Simulation summary

PBEsol predicts that MgRh$_4$Al$_3$ (Cmmm, orthorhombic) has a volume of 13 Å3/atom.
PBEsol gives Ir$_5$CuAl$_4$ (P4/mmm, tetragonal) a volume of 13 Å3/atom.
PBEsol gives Cu$_2$SnS$_3$ (Immm, orthorhombic) a volume of 16 Å3/atom. In the lab, Cu2SnS3 (Cc) shows a volume of 20.11 Å³/atom (diffraction).
PET-OMAD-S+D3(BJ) (machine-learned potential) gives AlGa$_3$Se$_4$Te$_2$ (Cm, monoclinic) a volume of 25 Å3/atom.
PBEsol gives CuMo$_8$ (I4/mmm, tetragonal) (+1.5% uniaxial strain along [110]) a volume of 15 Å3/atom.
r2SCAN gives GdVO4 (I41/amd) a volume of 14 Å3/atom. In experiments on it, the volume is 13.63 Å³/atom (diffraction).
WC gives C (Fd-3m) a volume of 6 Å3/atom. As measured, C (Fd-3m) has a volume of 5.67 Å³/atom (303 K, diffraction).
PET-OMat-S (machine-learned potential) gives MnNbO3 (R-3c) a volume of 12 Å3/atom.
PBEsol+D3 predicts that Sb2SSeTe (C2/m) ((100) plane strained biaxially by -3%) has a volume of 26 Å3/atom.
rMS-RPBEl predicts that Y$_2$Pt$_3$Pd$_3$ (Pmmm, orthorhombic) has a volume of 17 Å3/atom.
PBEsol gives CO2 (P21/c) a volume of 7 Å3/atom. Experiment gives CO2 (Pa-3) a volume of 14.82 Å³/atom (150 K, diffraction).
PBEsol gives Ca$_2$NbBiO$_6$ (R3, rhombohedral) a volume of 14 Å3/atom.